1. FeAgS₂ [No. 33]: DFT-HSE06 theoretical E_gap 1.84 eV [measured: FeAgS2 (I-42d): band gap = 0.88 eV (nanostructure, optical measurements on nanowire ensembles)]
2. CdNa₄O₃ [No. 14]: GW (G₀W₀@HSE06) theoretical E_gap 3.83 eV